Formula, Space group, System, Theory, Remark, Result, observed
MnO6PbW, P312, 90° spiral spin structure, PBEsol, -, net spin moment 0.00 μB per atom, -
S, P21/c, "(010) biaxial strain, ε = -1%", revM06, -, calculated min. direct gap 5.054 eV, -
Ta2CrFe, P4/mmm, -, v2-sregTM, -, electronic density of states near the Fermi level (within about 0.4 eV) 0.699 states/eV per atom; spin polarization ratio near the Fermi energy 28.53 %; max. atomic spin moment ms 0.776 μB, -
HfSe8Sn3, -, sheet, HSE06, -, calculated band gap 0.63 eV, -
zircon-type O4ScV, -, -, MS-PBEl, -, lowest photon energy hν with α ≥ 10 μm⁻¹ 3.956 eV; power reflection coefficient at 589 nm 16.74 %; index of refraction n for 589 nm light 2.385; extinction coefficient at 589 nm 0.000; index of refraction n for 193 nm light 2.530; extinction coefficient at 193 nm 1.381, -
skutterudite LaRu4Sb12, -, -, PBEsol, -, lattice parameter along the a axis 9.267 Å; density ρ 8.365 g cm⁻³; average nearest-neighbor distance ⟨dNN⟩ 2.656 Å, a = 9.277 Å (single crystal)
bcc V, -, "(111) biaxial strain, ε = -2%", LDA, -, atomic volume 12.5 Å3/atom, unstrained V (Im-3m): volume = 13.86 Å³/atom (diffraction)
CCo3CuLu, P6/mmm, +1.6% [0001] uniaxial strain, r²SCAN, -, lattice parameter along the a axis 4.925 Å; c lattice constant 6.722 Å; density ρ 10.05 g cm⁻³; average nearest-neighbor distance ⟨dNN⟩ 2.174 Å; shortest Lu nearest-neighbour distance 2.789 Å; largest Lu–ligand distance in the first coordination shell 3.361 Å, -
PbSeSnTe, P4/nmm, "(001) biaxial strain, ε = +0.75%", rev-vdW-DF2, -, atomic volume 31.2 Å3/atom, -
As4SSc6Te, C2/m, +1% [001] uniaxial strain, PBEsol, -, atomic volume 20.2 Å3/atom, -
GaInPSb, R3m, -, OFR2, -, atomic volume 26.9 Å3/atom, -
MnNi5, P-62m, -, LDA, -, electronic density of states near the Fermi level (within about 0.2 eV) 1.576 states/eV per atom; spin polarization ratio near the Fermi energy -7.61 %; max. atomic spin moment ms 2.574 μB, -
LuRuZn4, F-43m, -, rVV10, -, E_form -0.29 eV/atom, -
CoCuIn2Ni2, P3m1, keeping the Ni2AgCuIn2 lattice, vdW-DF2, -, net spin moment 0.14 μB per atom, -
HfO5PbSi, C2/c, "(100) biaxial strain, ε = -0.75%", PBEsol, doubtful, CBM effective mass 1.38 m_0, -
Ti2FeIr2PdTl2, P-4m2, on the lattice of Ti2FeIr2PdAl2, PBEsol+SOC, -, electronic density of states near the Fermi level (within about 0.2 eV) 0.550 states/eV per atom; max. atomic spin moment ms 0.842 μB; maximum absolute m_orb over all atomic sites 0.005 μB, -